YAlN2 (P3m1) by PBE -> reciprocal of the direction-averaged inverse hole effective mass 1.923 m_0
tetragonal Li2GeWO6 (P4/m, No. 83) by PBEsol (remark: without LO-TO splitting) -> ω_max(Γ) 888 cm⁻¹
spinel MnO2, under biaxial strain of -1.5% in the (001) plane by PBEsol -> highest spin magnetic moment among all atomic sites 2.801 Bohr magnetons, strain energy Es 3.173 meV/atom, ⟨σ∥⟩ (tension positive) -2.871 GPa [experiment: unstrained MnO2 (P42/mnm): ordered moment 2.34 μB (for Mn)]
trigonal SnSSe (P-3m1, No. 164), -2.4% biaxial strain parallel to (0001), zero out-of-plane strain by PBE+D3(BJ) (remark: without LO-TO splitting) -> ω_max(Γ) 338 cm⁻¹
rhombohedral Li2Si (R-3m, No. 166), uniaxial strain ∥ [0001]: -3% by PBEsol -> near-Fermi-level density of states (DOS, window half-width ≈ 0.2 eV) 0.194 states/eV per atom, strain energy Es 4.867 meV/atom, longitudinal stress in uniaxial tension (+) or compression (−) -3.272 GPa
orthorhombic SrMnOTe (Cmcm, No. 63) by CHGNet 0.3.0 (machine-learned potential) (remark: doubtful: it relaxed to a cell whose proportions differ from the given one's by over 8%; without LO-TO splitting) -> ω_max(Γ) 423 cm⁻¹
tetragonal Co (I4/mmm, No. 139) by PBEsol -> cell volume per atom 10.6 A^3/atom [experiment: Co (Fm-3m): volume 11.17 Å³/atom (diffraction)]
rhombohedral KHTa2O6 (R3, No. 146) by PBE0@PBE -> calculated direct band gap 6.273 eV
trigonal Sc2AlN3 (P-3m1, No. 164), uniaxial strain ∥ [11-20]: +2% by r2SCAN -> calculated band-gap energy 0.67 eV
GeSe, ultrathin sheet, uniaxial strain of +2.4% parallel to the shortest primitive vector by PBEsol -> strain energy Es 2.905 meV/atom, in-plane uniaxial stress (+ tensile, − compressive) 1.041 N/m
orthorhombic VNbO4 (Cmmm, No. 65) by PBE -> near-Fermi-level density of states (DOS, window half-width ≈ 0.2 eV) 0.559 states/eV per atom, DOS spin polarization near EF 82.86 %, highest spin magnetic moment among all atomic sites 1.222 Bohr magnetons
InGaSe2 (P3m1) by r²SCAN+rVV10 -> calculated direct band gap 0.722 eV
monoclinic TaMo5N6 (C2/m, No. 12) by PBE (remark: doubtful: it includes the strain energy of another functional's geometry) -> ΔEf -0.71 eV atom⁻¹
NbW4MoC6 (P-6m2) by r2SCAN -> near-Fermi-level density of states (DOS, window half-width ≈ 0.4 eV) 0.257 states/eV per atom
double perovskite Ba2YBiO6 (Fm-3m, No. 225) by PBE (remark: doubtful) -> static relative permittivity 57.8
hexagonal Cu4As2Se (P-6m2, No. 187) by rVV10 -> near-Fermi-level density of states (DOS, window half-width ≈ 0.2 eV) 0.594 states/eV per atom
orthorhombic Fe2Ga (Cmmm, No. 65), using the Fe2Sn cell parameters by BLYP -> total magnetic moment per atom 0.00 μB per atom
wurtzite InN by r2SCAN -> bulk modulus B 140 GPa [experiment: bulk modulus 144 GPa (wurtzite, X-ray diffraction)]
PbCl2, sheet by r2SCAN -> CBM depth below vacuum 4.12 eV
rhombohedral Al2PAs (R3m, No. 160) by PBEsol (remark: doubtful: it includes the strain energy of another functional's geometry) -> ΔEf -0.49 eV atom⁻¹
LiTaO3 (R-3c) by PBEsol (remark: without LO-TO splitting) -> ω_max(Γ) 904 cm⁻¹
Sb8Se6Te5S, ultrathin sheet, +3% equibiaxial in-plane strain by LDA -> average nearest-neighbor distance 2.726 Å, vertical height h between the lowest and highest atoms 10.84 Å, shortest Te–neighbor distance in the first coordination shell 2.820 Å, longest Te bond length in the first coordination shell 3.370 Å
orthorhombic W2MoN3 (Amm2, No. 38), under biaxial strain of -1% in the (001) plane by MACE-MPA-0 (machine-learned potential) -> strain energy Es 5.297 meV/atom, ⟨σ∥⟩ (tension positive) -8.752 GPa
tetragonal In2PAs (P-4m2, No. 115), P = 2 GPa by PBE (remark: without LO-TO splitting) -> ω_max(Γ) 296 cm⁻¹
tetragonal Sr2SnTiO6 (P4/mmm, No. 123) by revTPSS (remark: doubtful) -> reciprocal of the direction-averaged inverse hole effective mass 1.112 m_0
orthorhombic TaW4Nb3 (Cmmm, No. 65) by rSCAN -> near-Fermi-level density of states (DOS, window half-width ≈ 0.2 eV) 0.674 states/eV per atom
double perovskite LiSr2ReO6 (Fm-3m, No. 225), uniaxial strain ∥ [111]: +1% by r²SCAN+SOC -> cell volume per atom 12.1 A^3/atom
hexagonal NiSi (P6_3/mmc, No. 194) by PBEsol (remark: doubtful: it includes the strain energy of another functional's geometry) -> ΔE relative to Pnma 103.1 meV/atom
tetragonal PbBaZr2O6 (P4/mmm, No. 123) by PBEsol -> cell volume per atom 14.4 A^3/atom
orthorhombic NbMo (Cmmm, No. 65) by PBEsol -> lattice constant a 3.196 Å, lattice parameter b 4.547 Å, cell parameter along the c axis 4.481 Å, ρ 9.632 g/cm^3, average nearest-neighbor distance 2.752 Å, shortest Nb–neighbor distance in the first coordination shell 2.752 Å
Ga2AlAs3 (Imm2) by PBE (remark: without LO-TO splitting) -> ω_max(Γ) 346 cm⁻¹
rock-salt NaF, +1.5% biaxial strain parallel to (111), zero out-of-plane strain by PET-OMat-S (machine-learned potential) -> strain energy Es 1.903 meV/atom, ⟨σ∥⟩ (tension positive) 1.514 GPa